* Pb$_5$Zn$_3$Se$_4$Te$_4$ (#8), constrained to the Zn$_3$Hg$_5$Se$_4$Te$_4$ lattice: HSE06 calculated smallest direct gap 0.952 eV, median energy of the optical transitions 3.228 eV
* Al$_5$NiFe$_4$ (#123): WC magnetic moment 0.2 μB/atom
* ordered AgSn$_{0.5}$Ge$_{0.5}$SiP$_3$ (#1), ordering with P1 symmetry, 57% of pairs unlike: HSE06 (remark: doubtful: it includes the strain energy of another functional's geometry) formation energy -0.1 eV/atom
* Ti$_2$TaHfO$_8$ (#12), +4.5% (001) biaxial strain: r2SCAN density of states within about 0.4 eV of the Fermi level 0.228 states/eV per atom, spin polarisation near the Fermi level 90.61 %, largest spin moment on one atom 0.440 μB, energy relative to the unstrained cell 45.99 meV/atom, mean in-plane stress, positive in tension 14.28 GPa
* CoHf$_6$Se$_2$ (#189): rVV10 elastic constant C33 209.0 GPa, elastic constant C44 82.97 GPa, Poisson's ratio (Hill average) 0.275, longitudinal speed of sound in a polycrystal 4.202 km/s, transverse speed of sound in a polycrystal 2.340 km/s, elastic Debye temperature 289.5 K
* NiCo$_5$ZrGe$_6$ (#35), -1% (010) biaxial strain: r2SCAN density of states within about 0.4 eV of the Fermi level 0.581 states/eV per atom, spin polarisation near the Fermi level 2.87 %, largest spin moment on one atom 0.490 μB, energy relative to the unstrained cell -10.80 meV/atom, mean in-plane stress, positive in tension -1.567 GPa
* Ti5Co6Cu (Immm), +1.5% uniaxial strain along [001]: PBEsol volume 12 Å³/atom
* B2 RuTi (#221), uniaxially strained by -0.75% along [111]: v2-sregTM density of states within about 0.2 eV of the Fermi level 0.244 states/eV per atom, mean Fermi velocity 7.186 10⁵ m/s
* CdCu$_2$SiS$_2$Se$_2$ (#5), applied [100]–[010] shear of +2.25%: PBEsol+D3(BJ) electron effective mass 0.11 m_e
* A15-type V$_3$Ge: WC density of states within about 0.2 eV of the Fermi level 1.577 states/eV per atom
* GaCrBr$_2$F (#123), collinear AFM, moments changing sign from one (001) plane to the next: PBEsol+SOC magnetic moment 0.0 μB/atom
* Cu2SnSiCl12 (P-1): PBEsol magnetic moment 0.1 μB/atom
* Al$_4$CoU (#189), +3% axial strain along [0001] at fixed cross-section: PBEsol density of states within about 0.4 eV of the Fermi level 1.188 states/eV per atom, spin polarisation near the Fermi level 47.94 %, largest spin moment on one atom 1.500 μB, energy relative to the unstrained cell 9.178 meV/atom, uniaxial stress, positive in tension 5.928 GPa
* ScGa2AlN4 (Pm), +2.25% shear strain between [100] and [010]: PBEsol (remark: doubtful) hole mass (harmonic mean over directions) 0.682 m_e
* Ti$_2$GeAs$_3$ (#115): PBEsol density of states within about 0.2 eV of the Fermi level 0.346 states/eV per atom
* Pd6NiBi (P4/mmm), -2% uniaxial strain along [001]: LDA calculated band gap 0.0 eV
* Mg$_2$SrSb$_2$O$_8$ (#148): AM05 calculated band gap 2.2 eV
* Al2SnGeSb2Te8 (Pm), on the lattice of Sc2SnGeSb2Te8: HSE06 calculated band gap 0.3 eV
* TaOsAgO6 (P312), +2% biaxial strain in the (0001) plane: r2SCAN volume 13 Å³/atom
* Al$_2$YLaO$_6$ (#155): r2SCAN volume 11 Å³/atom
* ordered Mg$_{0.4}$Hg$_{0.2}$Zn$_{0.4}$Te (#160): r2SCAN density 5.290 g/cm³, mean distance to the nearest neighbour 2.718 Å, lattice constant a 4.484 Å, lattice constant c 55.05 Å, mean distance from the Mg site to its 4 nearest neighbours 2.774 Å
* C$_{18}$H$_{18}$Br$_2$N$_2$O$_2$ (#2): HSE06+D3(BJ) (remark: doubtful) electron effective mass 2.44 m_e
* Nb$_7$Ta$_2$ (#12), at a pressure of 2 GPa: r2SCAN density 10.47 g/cm³, mean distance to the nearest neighbour 2.820 Å, shortest distance from Nb to its first shell of neighbours 2.807 Å, longest distance from Nb to its first shell of neighbours 3.344 Å, change in volume -1.080 %
* InMgBr$_3$ (#62): r2SCAN volume 29 Å³/atom [experimental value: volume = 28.69 Å³/atom (diffraction)]